According to DFT-r2SCAN, FeAuZn (P4/nmm) has a V/N of 14.4 Å3/atom.
According to r²SCAN+U, NaMnPuCl6 (P-31c) has a V/N of 26.9 Å3/atom.
At the DFT-r2SCAN level, Ni3Te2 (R32) shows a V/N of 17.6 Å3/atom. In the lab, Ni3Te2 (P21/m) shows a volume of 17.41 Å³/atom (diffraction).
At the DFT-r2SCAN level, Ni5ZnB2 (Immm) shows a V/N of 9.9 Å3/atom.
According to DFT-r2SCAN, Pd5Zn3 (Pbam) has a V/N of 14.2 Å3/atom.
According to r²SCAN+U, BaNiF4 (Cmc21) has a V/N of 14.6 Å3/atom. Experimentally, it has a volume of 14.59 Å³/atom (296 K, diffraction).
According to DFT-r2SCAN, ErTiGe (P4/nmm) has a V/N of 20.5 Å3/atom. In the lab, ErTiGe (P4/nmm) shows a volume of 20.07 Å³/atom (diffraction).
At the DFT-r2SCAN level, Y4ZnGa3 (P4/mmm) shows a V/N of 22.6 Å3/atom.
At the DFT-r2SCAN level, CaY5 (P-62m) shows a V/N of 34.5 Å3/atom.
At the r²SCAN+U level, Cs2PbCuF6 (I4/mmm) shows a V/N of 18.3 Å3/atom.
According to DFT-r2SCAN, MgPdAg (Cm) has a V/N of 16.3 Å3/atom.
At the DFT-r2SCAN level, AgMgF3 (Pnma) shows a V/N of 11.9 Å3/atom.
According to DFT-r2SCAN, Sc3Al4Si2 (P-62m) has a V/N of 17.5 Å3/atom.
According to r²SCAN+rVV10, SrLaCuSe3 (Cmcm) has a V/N of 26.1 Å3/atom.
According to DFT-r2SCAN, SrCu5 (F-43m) has a V/N of 15.3 Å3/atom. Experiment gives SrCu5 (P6/mmm) a volume of 16.21 Å³/atom (diffraction).
At the DFT-r2SCAN level, BaIrSbO6 (P312) shows a V/N of 15.6 Å3/atom.